According to PET-MAD-S 1.6 (machine-learned potential), a 2D sheet of C (uniaxial strain ε$_{yy}$ = -1%, y in-plane and ⊥ shortest lattice vector) (remark: without LO-TO splitting) has a top zone-centre optical mode of 1390 cm⁻¹.
At the MS2 level, cubic CdSe (F-43m) (remark: without LO-TO splitting) shows a top zone-centre optical mode of 164 cm⁻¹. Experimentally, it has a zone-centre TO phonon of 169 cm⁻¹ (zincblende, 300 K).
According to EAM (force field), B2 PdCu (Pm-3m) (remark: without LO-TO splitting) has a top zone-centre optical mode of 205 cm⁻¹.
At the PET-MAD-S 1.6 (machine-learned potential) level, orthorhombic TiW (Cmmm) (uniaxial strain ∥ [010]: -3%) (remark: without LO-TO splitting) shows a top zone-centre optical mode of 225 cm⁻¹.
At the PBE level, GeCO4 (F-43m) (remark: without LO-TO splitting) shows a top zone-centre optical mode of 1216 cm⁻¹.
According to PET-OMAD-S (machine-learned potential), rhombohedral Ga$_{5}$NP$_{2}$As$_{2}$ (R3m) (remark: without LO-TO splitting) has a top zone-centre optical mode of 570 cm⁻¹.
According to PBE, orthorhombic CaSnTi$_{2}$O$_{6}$ (Amm2) (remark: without LO-TO splitting) has a top zone-centre optical mode of 807 cm⁻¹.
At the PBEsol level, spinel Y$_{2}$CdS$_{4}$ (Fd-3m) ((001)-plane biaxial strain: -1.5%) (remark: without LO-TO splitting) shows a top zone-centre optical mode of 337 cm⁻¹.
At the MACE-MPA-0 (machine-learned potential) level, tetragonal Li$_{2}$CdTa$_{2}$O$_{7}$ (I4/mmm) (remark: without LO-TO splitting) shows a top zone-centre optical mode of 762 cm⁻¹.
At the PBEsol level, a 2D sheet of MoS$_{2}$ (remark: without LO-TO splitting) shows a top zone-centre optical mode of 472 cm⁻¹.
According to PET-MAD-S 1.6 (machine-learned potential), Ge5C7 (Cm) (remark: without LO-TO splitting) has a top zone-centre optical mode of 1123 cm⁻¹.
According to RPBE, monoclinic TaMo$_{7}$ (C2/m) (remark: without LO-TO splitting) has a top zone-centre optical mode of 255 cm⁻¹.
According to PET-OMat-S (machine-learned potential), tetragonal ZrSi$_{5}$N$_{8}$ (I-4) (remark: without LO-TO splitting) has a top zone-centre optical mode of 939 cm⁻¹.
At the PET-OMAD-S (machine-learned potential) level, tetragonal IrRh (P4/mmm) ((001)-plane biaxial strain: -1.5%) (remark: without LO-TO splitting) shows a top zone-centre optical mode of 207 cm⁻¹.
According to LDA, In2GaPAs2 (I-4m2) (remark: without LO-TO splitting) has a top zone-centre optical mode of 320 cm⁻¹.
According to PET-MAD-S 1.6+D3(BJ) (machine-learned potential), trigonal Ga$_{4}$TeSe$_{2}$S (P3m1) (remark: without LO-TO splitting) has a top zone-centre optical mode of 320 cm⁻¹.
According to PBEsol, orthorhombic ordered Sn$_{0.5}$Si$_{0.5}$O$_{2}$ (Cmmm) ((001)-plane biaxial strain: +1.6%) (remark: without LO-TO splitting) has a top zone-centre optical mode of 796 cm⁻¹.
According to CHGNet 0.3.0 (machine-learned potential), a sheet of GeSSe (+1.2% uniaxial strain in its plane, at right angles to a shortest lattice vector) (remark: without LO-TO splitting) has a top zone-centre optical mode of 274 cm⁻¹.
According to CHGNet 0.3.0 (machine-learned potential), CuPt-ordered GaAlAs2 (R3m) (-3% uniaxial strain along [0001]) (remark: without LO-TO splitting) has a top zone-centre optical mode of 231 cm⁻¹.
According to AM05, PtLiSi (F-43m) (+3% biaxial strain in the (001) plane, other dimensions held) (remark: without LO-TO splitting) has a top zone-centre optical mode of 423 cm⁻¹.
At the PET-OMat-S (machine-learned potential) level, tetragonal InSb (P4/mmm) (keeping the BiSb lattice) (remark: without LO-TO splitting) shows a top zone-centre optical mode of 82 cm⁻¹. In the lab, unstrained InSb (F-43m) shows a highest zone-centre phonon of 179.5 cm⁻¹ (300 K, THz-TDS and far-FTIR reflectivity).
According to PBE, RbO3Cl (R3m) (on the lattice of RbO3Br) (remark: without LO-TO splitting) has a top zone-centre optical mode of 874 cm⁻¹.
At the r²SCAN+D3(BJ) level, sphalerite (ZnS) (remark: without LO-TO splitting) shows a top zone-centre optical mode of 284 cm⁻¹. Experimentally, ZnS (F-43m) has a highest zone-centre phonon of 277 cm⁻¹ (Raman scattering at room temperature).
According to PBE, antifluorite Mg2Sn (Fm-3m) (at 2 GPa) (remark: without LO-TO splitting) has a top zone-centre optical mode of 223 cm⁻¹. Experiment gives Mg2Sn (antifluorite, Fm-3m) at ambient pressure a highest zone-centre phonon of 221 cm⁻¹ (ceramic, 300 K, Raman spectroscopy).